Simulation summary

Calculations on Mg31BAsSe31 in R3m, #160 with HSEsol yield a V/N of 25.5 Å^3/atom. With MS2, we obtain for Pt7MgLu6 in R-3, #148 a V/N of 19.0 Å^3/atom. With r2SCAN, we obtain for CuAgO2 in R-3m, #166 a V/N of 11.7 Å^3/atom. Experimentally, it has a volume of 12.39 Å³/atom (diffraction). With r2SCAN, we obtain for TiSi17N24 in Pm, #6 a V/N of 10.6 Å^3/atom. Calculations on Ba2Zr3Ir7Pt2Al5 in Amm2 with r2SCAN yield a V/N of 18.3 Å^3/atom. With r2SCAN, we obtain for In30SnMoO32 in P4mm a V/N of 18.2 Å^3/atom. Calculations on ZrAl2ZnN4 in Pc, #7 with r2SCAN yield a V/N of 11.9 Å^3/atom. With r2SCAN, we obtain for Ba2Sr4Y3W6N18 in Immm a V/N of 14.5 Å^3/atom.